r2SCAN gives SrRh₂P₄O₁₄ (space group P1̄) a r²SCAN energy gap without spin-orbit interaction of 1.83 eV.

r2SCAN predicts that BaMg2P2 (space group P-3m1) has a r²SCAN energy gap without spin-orbit interaction of 1.48 eV.

r2SCAN gives C7H6AgF3N4O3S (space group P21) a r²SCAN energy gap without spin-orbit interaction of 3.85 eV.

r2SCAN predicts that Na2BaOS (space group Cmcm) has a r²SCAN energy gap without spin-orbit interaction of 3.16 eV.

r2SCAN predicts that AuLaTe₂ (space group Pm) has a r²SCAN energy gap without spin-orbit interaction of 0.33 eV.

r2SCAN gives CdBiCsTe₃ (space group Cmcm) a r²SCAN energy gap without spin-orbit interaction of 1.04 eV.

r2SCAN predicts that In₃AgP₂Se₂ (space group P4̄m2) has a r²SCAN energy gap without spin-orbit interaction of 0.47 eV.

r2SCAN gives C₁₀H₁₆O₄ (space group P1̄) a r²SCAN energy gap without spin-orbit interaction of 5.97 eV.

r2SCAN gives SrGeO3 (space group P21/c) a r²SCAN energy gap without spin-orbit interaction of 4.09 eV. In the lab, SrGeO3 (cubic perovskite, Pm-3m) shows a band gap of 2.8 eV.

r2SCAN predicts that SrYCuTe3 (space group Pnma) has a r²SCAN energy gap without spin-orbit interaction of 0.87 eV.

r2SCAN gives Sn₂Sr₅P₆ (space group Pbam) a r²SCAN energy gap without spin-orbit interaction of 0.67 eV.

r2SCAN predicts that Ca₂SrBa₃Te₆ (space group C2/m) has a r²SCAN energy gap without spin-orbit interaction of 1.87 eV.

r2SCAN predicts that K3IF8 (space group I4/mmm) has a r²SCAN energy gap without spin-orbit interaction of 4.61 eV.

r2SCAN gives SbB3O6 (space group C2) a r²SCAN energy gap without spin-orbit interaction of 4.46 eV.

r2SCAN gives KMgSbTe3 (space group P21/m) a r²SCAN energy gap without spin-orbit interaction of 1.24 eV.

r2SCAN predicts that GaCuBrCl₃ (space group P1) has a r²SCAN energy gap without spin-orbit interaction of 2.33 eV.

r2SCAN gives AlCsP₂Se₄S₃ (space group C2) a r²SCAN energy gap without spin-orbit interaction of 2.36 eV.

r2SCAN predicts that RbBiHgF6 (space group P312) has a r²SCAN energy gap without spin-orbit interaction of 3.84 eV.

r2SCAN gives KI₂F₁₂H (space group I4/mcm) a r²SCAN energy gap without spin-orbit interaction of 5.36 eV.

r2SCAN predicts that AlGeBr₅ (space group Cc) has a r²SCAN energy gap without spin-orbit interaction of 3.11 eV.

r2SCAN gives Zn₂Cu₂Ca₃P₄ (space group P3̄m1) a r²SCAN energy gap without spin-orbit interaction of 0.18 eV.

r2SCAN gives VRb₂OF₅ (space group I4mm) a r²SCAN energy gap without spin-orbit interaction of 3.30 eV.

r2SCAN gives RbLiSO3·2H2O (space group Cm) a r²SCAN energy gap without spin-orbit interaction of 5.28 eV.

r2SCAN predicts that Zn₂KCsSb₂ (space group P3̄m1) has a r²SCAN energy gap without spin-orbit interaction of 0.97 eV.